Computed values

## tetragonal KGaSnS₄ in I4̄, tetragonal, (001) biaxial strain, ε = +1.5%
r2SCAN meta-GGA results
lattice constant a: 6.876 Å
lattice constant c: 8.541 Å
density: 2.926 g/cm³
mean distance to the nearest neighbour: 2.436 Å
shortest distance from K to its first shell of neighbours: 3.149 Å
longest distance from K to its first shell of neighbours: 3.149 Å
measured: unstrained KGaSnS4 (cubic, Pa-3): density 3.19 g/cm³ (X-ray density)

## cubic Rb₄HCl₃ in Pm3̄m, cubic
MVS results
mean electron mass: 0.80 m_e

## rhombohedral Zn₂SnSiO₆ in R3, rhombohedral, (112̄0) biaxial strain, ε = +3.6%
GGA-PBEsol results
lowest optical phonon at the zone centre (negative if imaginary): 85.75 cm⁻¹
mean electronic relative permittivity: 4.725
long-wavelength refractive index (mean over directions): 2.174

## tetragonal Mg₂Y₃Sc in P4/mmm, tetragonal
HSE06 hybrid DFT results
density of states within about 0.2 eV of the Fermi level: 0.971 states/eV per atom

## tetragonal CdSn₃S₄ in P4/mmm, tetragonal
DFT-LDA results
energy of formation: -0.5 eV/atom

## HfZrBr8 in P2
optB88-vdW results
computed smallest direct gap: 2.662 eV

## HfPdIn in Cmcm
MACE-MPA-0 (machine-learned potential) results
lowest optical phonon at the zone centre (negative if imaginary): 82.40 cm⁻¹

## TeO2 in Fdd2, at 10 GPa
rMS-RPBEl results
volume: 14 Å³/atom
measured: TeO2 (P41212) at ambient pressure: volume 14.70 Å³/atom (diffraction)

## orthorhombic Ba₂CdO₃ in Immm, orthorhombic, constrained to the Sr₂CdO₃ lattice
GGA-PBEsol results
computed band gap: 2.1 eV

## Na2MoO2Se2 in C2/c, on the lattice of Na2MoO2S2
HSE06 hybrid DFT results
remark: doubtful: it relaxed to a cell whose proportions differ from the given one's by over 8%
computed band gap: 2.1 eV

## 1T-vanadium(IV) sulfide, [112̄0] axis strained uniaxially by -1.2%
rVV10 results
density of states within about 0.2 eV of the Fermi level: 0.601 states/eV per atom
mean Fermi velocity: 3.113 10⁵ m/s
spin polarisation near the Fermi level: 4.24 %
largest spin moment on one atom: 0.499 μB
energy relative to the unstrained cell: 1.135 meV/atom
uniaxial stress, positive in tension: -1.637 GPa

## tetragonal Y₃LiAl₂ in P4/mmm, tetragonal
HSE06 hybrid DFT results
energy of formation: -0.3 eV/atom

## tetragonal SrPt₂GeAl in I4̄m2, tetragonal
GGA-PBEsol results
volume: 20 Å³/atom

## orthorhombic SrZnInGa₂ in Imm2, orthorhombic
optB88-vdW results
density of states within about 0.2 eV of the Fermi level: 0.336 states/eV per atom

## tetragonal Ti₂Ru₃Ga in P4/mmm, tetragonal
HSE06 hybrid DFT results
remark: without LO-TO splitting
top optical phonon: 368 cm-1

## tetragonal CdHg₃Te₄ in I4̄2m, tetragonal, strained +6.75% in shear between [001] and [110]
r2SCAN meta-GGA results
lowest optical phonon at the zone centre (negative if imaginary): 17.26 cm⁻¹

## orthorhombic Ga₃AsS₂ in Immm, orthorhombic
GGA-PBEsol results
lowest optical phonon at the zone centre (negative if imaginary): 47.24 cm⁻¹

## GeC in R-3m, -1.5% biaxial strain in the (0001) plane, other dimensions held
HSE12s results
computed band gap: 0.9 eV

## B2 CoHf in Pm3̄m, cubic
PET-OMat-S (machine-learned potential) results
highest zone-centre vibration of the computed cell: 162.8 cm⁻¹

## tetragonal CsCaTlF₄ in I4mm, tetragonal
AK13 results
hole mass (harmonic mean over directions): 2.323 m_e

## triclinic RbGaBr₆ in P1, triclinic
GGA-PBEsol results
bulk modulus: 5 GPa

## orthorhombic Ba₅SSe₄ in Immm, orthorhombic
PET-OMAD-S (machine-learned potential) results
volume: 35 Å³/atom

## tetragonal Mo₃Cu₂Al in P4/mmm, tetragonal
PET-OMat-S (machine-learned potential) results
volume: 14 Å³/atom

## tetragonal K₆S₂Se in I4/mmm, tetragonal
optB88-vdW results
computed band gap: 2.2 eV